Calculated properties

When AgAuO (Cmme, no. 67) is calculated with DFT (PBEsol), the volume per atom is 17.1 Å³/atom.
When CdHg<sub>2</sub>STe<sub>2</sub> (P3m1, no. 156) is calculated with DFT (LDA), the volume per atom is 30.3 Å³/atom.
We ran PET-OMAD-S (machine-learned potential) on PdPtBiSn (P-6m2) (2 + 2 superlattice) and found that its volume per atom is 21.1 Å³/atom.
When ferroelectric LiTaO3 (R3c) is calculated with PET-MAD-S 1.6 (machine-learned potential), the volume per atom is 10.5 Å³/atom. Experiment gives it a volume of 10.56 Å³/atom (diffraction).